Li2Pt3Ge (space group P4332, #212) was studied in r2SCAN, where its mass per unit volume equals 11.48 g/cc, its energy above the convex hull of competing phases equals 28 meV/atom, its E_coh per atom equals 4.62 eV/atom and its electronic DOS g(EF) equals 0.34 per eV per atom.
Within r2SCAN with the gap of HSE06, with independent particles, Gd3ONSe2 (space group C2/m, #12) is found to have an imaginary part of the film's refractive index at 365 nm of 0.21 and a 365 nm refractive index (RI) of the film of 3.08.
Sr2PtAs2 (space group Immm, #71) was studied in r2SCAN (remark: only rough, in a semimetal), where its intermediate-to-maximum principal plasma frequency ratio equals 0.50.
The (0 1 0) face of CuV2O6 (space group P-1, #2) was studied in r2SCAN (remark: perhaps lowered by a distortion), where its E_surf equals 0.58 J/m2.
orthorhombic perovskite SmScO3 was studied in PBE0, where its atomic volume equals 12.6 A^3/atom. In experiments on it, the volume is 12.70 Å³/atom (diffraction).
Within Eliashberg theory (on r2SCAN's linear response, with PBEsol's spin-orbit correction), Th3Cu4Si4 (space group Immm, #71) is found to have a product λ⟨ω²⟩ of EPC constant and mean square phonon frequency in r2SCAN, with any SOC correction of 190 meV² and an ω_log (r2SCAN, with any SOC correction) of 15.2 meV.
Within G₀W₀@r2SCAN, Cd3Te2S (space group Cmc21) is found to have a fast impact-ionisation onset E_onset (electrons, G0W0) of 6.79 eV, an onset energy of fast impact ionization for holes (G0W0) of 7.5 eV, an electron lifetime τ(Ec + 15 eV) from G_0W_0 of 0.59 fs and a calculated G0W0 quasiparticle gap used in the ionisation rate calculation of 1.98 eV.
Within phonons alone in r2SCAN, at 300 K, Tm2Al3 (space group Fdd2) is found to have an electronic mean free path ℓ at T = 300 K from r²SCAN, with any spin–orbit coupling correction included of 3.7 nm and a ρph(300 K) from r2SCAN with any SOC correction of 58.47 μΩ·cm.